We ran DFT-HSE06 on PdSeS (P21/c) and found that its calculated lowest direct bandgap is 1.64 eV. Experimentally, PdSeS (alloy, Pbca) has a band gap of 0.65 eV.
When La<sub>3</sub>Cd (No. 221) (ISPIN = 1) is calculated with DFT-r2SCAN, the bulk modulus B<sub>0</sub> is 37 GPa.
We ran r²SCAN+rVV10 on Ga<sub>2</sub>CrS<sub>4</sub> (No. 12) and found that its total magnetic moment per atom is 0.00 μB/atom.
When NaY2TeBr5 (Pm) is calculated with rev-vdW-DF2, the formation energy is -1.71 eV per atom.
We ran r²SCAN+U on Mn2VOF5 (Pmn21) and found that its spin polarisation of the current along its most favourable direction is 0.0 %, its largest altermagnetic band splitting is 0.00 eV, its average altermagnetic (AM) splitting of opposite-spin bands is 0.000 eV and its stabilization energy of the best altermagnetic state over the best non-altermagnetic state is -0.1 meV per magnetic atom.
When rubidium germanium chloride (No. 7) is calculated with r²SCAN+rVV10, the ρ is 2.93 g/cm³, the decomposition energy (negative if stable) is 20 meV atom⁻¹ and the atomisation energy per atom is 3.31 eV per atom.
We ran DFT-PBE on YSc<sub>3</sub>O<sub>6</sub> (No. 176) and found that its total magnetic moment per atom is 0.00 μB/atom.
When RbSrTiNbO6 (Pm) is calculated with DFT-HSE06, the volume per atom is 12.8 Å³/atom.
When Nb<sub>2</sub>RuB<sub>2</sub> (No. 128) is calculated with DFT-PBE, the formation energy is -0.64 eV per atom.
When Li<sub>10</sub>Hg<sub>2</sub>S<sub>7</sub> (No. 42) is calculated with DFT-r2SCAN, the volume per atom is 17.9 Å³/atom.
We ran DFT (LDA) on ScMg3 (Pm-3m) and found that its ρ is 2.27 g/cm³ and its N(E<sub>F</sub>) is 0.93 per eV per atom.
We ran DFT-PBE on Dy2AuAl6Si4 (R-3m) and found that its formation energy is -0.39 eV per atom.
When Ni<sub>2</sub>Fe<sub>3</sub>F<sub>10</sub> (No. 12) is calculated with r²SCAN+U, the formation energy is -2.40 eV per atom.
We ran r²SCAN+rVV10 on Ca2Eu2Bi2O (I4/mmm) (remark: the magnetic order is undecided) and found that its total magnetic moment per atom is 2.00 μB/atom.
When orthorhombic lanthanum gallate (No. 62) is calculated with DFT-HSE06, the calculated energy gap is 5.41 eV. Measurements on it find a band gap of 4.4 eV (orthorhombic perovskite).
We ran DFT-r2SCAN on Re<sub>3</sub>GeAs<sub>6</sub> (No. 166) and found that its formation energy is -0.13 eV per atom.